Experimentally, ZnAl2O4 (Fd-3m) has a bulk modulus of 202 GPa (normal spinel, powder). At the r²SCAN, Reuss's bound at 300 K level, ZnAl2O4 spinel (Fd-3m, No. 227) shows a bulk modulus of 205 GPa.
At the HSE06+D3 level, rhombohedral CsGeBr3 (R3m) shows a formation energy of -1.23 eV per atom.